Simulation summary

According to DFT-r2SCAN, a neutral Sr vacancy (next to 4 Pd, 6 Sr and 3 Zn) in Sr4PdZn3 (Pmm2) (32-atom cell) has a near-Fermi-level density of states (DOS, window half-width ≈ 0.4 eV) of 0.643 states/eV per atom.
According to DFT-PBEsol, Hf4Mn2Fe3Co3 (P-1, No. 2) has a volumetric mass density of 12.11 g/cm3, a mean nearest-neighbour distance of 2.527 Å, a unit-cell parameter a of 4.849 Å, a lattice constant b of 4.873 Å, a c-axis lattice parameter of 8.263 Å and an average bond length from Co to its 6 closest atoms of 2.432 Å.
According to PBEsol+SOC, Sr incorporated on the Na sublattice (site 2 of 2) in Na2LiScCl6 (R3, No. 146) (on 1 of 6 sublattice sites) has a net spin magnetic moment per cell of 1 μB, a largest on-site spin moment of 0.364 μB and a maximum magnitude of the site-projected orbital moment of 0.067 μB.
At the DFT-HSE06 level, Mg incorporated on the Hg sublattice in velikite (Cu2HgSnS4) (on 1 of 4 sublattice sites) shows a calculated largest energy gap near the Fermi level of 0.980 eV and a calculated HOMO-LUMO energy gap ΔEHL of 0.980 eV. When undoped Cu2HgSnS4 (I-42m) is measured, the band gap is 0.83 eV (powder, UV/Vis/NIR diffuse reflectance).
According to r2SCAN-L, Ta3GaN (Cmcm) has an average volume per atom of 14 A^3/atom.
At the r2SCAN+rVV10 level, AgCrO3F (C2/m) (remark: doubtful) shows an electron effective mass of 2.64 mₑ.
According to r2SCAN+D3(BJ), Ge incorporated on the P sublattice (site 2 of 5) in SbP5 (Cm, No. 8) (on 1 of 30 sublattice sites) has a substitutional energy of 0.0 eV.
At the optB88-vdW level, Si incorporated on the Ge sublattice in kesterite copper zinc germanium sulfide (on 1 of 4 sublattice sites) (remark: doubtful: it includes the strain energy of another functional's geometry) shows a substitutional energy of -0.9 eV.
According to r2SCAN+SOC, VHf2TaC4 (11-20) (R-3m, No. 166) (6.3-Å-thick slab) has a near-Fermi-level density of states (DOS, window half-width ≈ 0.2 eV) of 0.359 states/eV per atom.
According to DFT-PBEsol, Ta8Au (I4/mmm, No. 139) has a lowest q = 0 optical phonon frequency ν_opt (minus sign if imaginary) of 83.97 1/cm.
According to DFT-r2SCAN, La5Zn2Sn (I4/mcm, No. 140) has a near-Fermi-level density of states (DOS, window half-width ≈ 0.4 eV) of 1.092 states/eV per atom.
According to DFT (LDA), ordered Cs0.5Rb0.5TcF6 (R-3m, No. 166) (remark: doubtful: it includes the strain energy of another functional's geometry) has an E_f of -2.5 eV/atom.
At the DFT-r2SCAN level, Rb2CaZn2S4 (010) (C2/m, No. 12) (7.9-Å-thick slab) shows an EA of 2.3 eV.
According to DFT-r2SCAN, pyrite-type lithium superoxide (001) (4.8-Å-thick slab) (remark: doubtful) has a smallest interatomic separation of 1.328 Å.
According to rMGGAC, a neutral W antisite on the Mo site in ordered W0.75Mo0.25S2 (P-6m2, No. 187) (supercell of 48 atoms) has a calculated largest energy gap near the Fermi level of 0.907 eV and a calculated HOMO-LUMO energy gap ΔEHL of 0.907 eV. When W0.75Mo0.25S2 (alloy, P63/mmc) is measured, the band gap is 2.27 eV (1 layer, 300 K, scanning tunnelling spectroscopy).
According to DFT-r2SCAN, Co incorporated on the Mg sublattice (site 2 of 2) in magnesium orthosilicate (Mg2SiO4) (P-3m1, No. 164) (on 1 of 12 sublattice sites) has a net spin magnetic moment per cell of 3 μB and a largest on-site spin moment of 2.618 μB.
At the PBEsol+DMFT level, FeAsP (P2/m, No. 10) shows a largest local d moment surviving at long times in the paramagnet of 0.177 μB and a largest instantaneous d-shell magnetic moment of 1.608 μB.
According to SOGGA, Ba2LaRuS6 (Fm-3m, No. 225) (remark: not the ground state) has a total magnetic moment per atom of 0.0 Bohr magnetons per atom.
According to r2SCAN+rVV10, Sb incorporated on the As sublattice (next to 1 Al, 1 Ga and 2 In) in InGaAlAs3 (C2, No. 5) (on 1 of 18 sublattice sites) (remark: doubtful: it includes the strain energy of another functional's geometry) has a substitutional energy of 0.7 eV.
At the PET-OMat-S (machine-learned potential) level, a neutral Ni-site vacancy in MoPt3Ni3 (P63/m, No. 176) (28-atom simulation cell, with respect to the elemental phases) shows a defect formation enthalpy ΔHf of 1.3 eV.
According to DFT-HSE06, K4NiPdTe4 (C2/m, No. 12) (remark: doubtful: it includes the strain energy of another functional's geometry) has an alloy formation enthalpy from the Immm parent compounds K2PdTe2 and K2NiTe2 of -2.095 meV per atom.
According to DFT-r2SCAN, InNiO3 (100) (Pnma, No. 62) (10.6-Å-thick slab) has a specific surface energy of 1.5 J m⁻².
According to HISS, CdHg2Te3 (010) (Cc, No. 9) (20.7-Å-thick slab) has an EA of 4.4 eV.
At the DFT-HSE06 level, a neutral Al-site vacancy (site 1 of 5) in Ba2ZnAl7 (P-4m2, No. 115) (40-atom simulation cell, with respect to the elemental phases) (remark: doubtful: it includes the strain energy of another functional's geometry) shows a defect formation enthalpy ΔHf of 1.7 eV.
According to DD-r2SCANH, a neutral He interstitial defect in aluminate sodalite Cd4Al6O12S (supercell of 46 atoms) has a calculated largest energy gap near the Fermi level of 6.089 eV and a calculated HOMO-LUMO energy gap ΔEHL of 6.089 eV.
According to DFT-r2SCAN, Rb2ZnAsH (P21/m, No. 11) has an average volume per atom of 29 A^3/atom.
At the OFR2 level, a neutral Hf-site vacancy (16-fold site) in Hf3Pd2Al7 (C2/m, No. 12) (supercell of 36 atoms) shows a near-Fermi-level density of states (DOS, window half-width ≈ 0.4 eV) of 0.321 states/eV per atom.
At the vdW-DF2 level, a neutral Rh antisite on the Ge site (9-fold site) in ZrRh6Ge4 (P-6m2, No. 187) (supercell of 33 atoms) shows a near-Fermi-level density of states (DOS, window half-width ≈ 0.4 eV) of 0.668 states/eV per atom.
According to DFT-HSE06, SrAuZnSi2 (I-4m2, No. 119) has a near-Fermi-level density of states (DOS, window half-width ≈ 0.2 eV) of 0.197 states/eV per atom.
According to DFT (LDA), AgAl (0001) (P63/m, No. 176) (9.4-Å-thick slab) has a vacuum work function of 4.5 eV.
At the r2SCAN-L level, the (100) surface of MgTi2Ga2 (P4/mbm) (3.5 Å film) (remark: doubtful: it includes the strain energy of another functional's geometry) shows a specific surface energy of 1.7 J m⁻².
According to DFT (LDA), the (010) surface of MnFe2Ga (Immm) (6.0 Å film) has a total magnetic moment per atom of 1.6 Bohr magnetons per atom.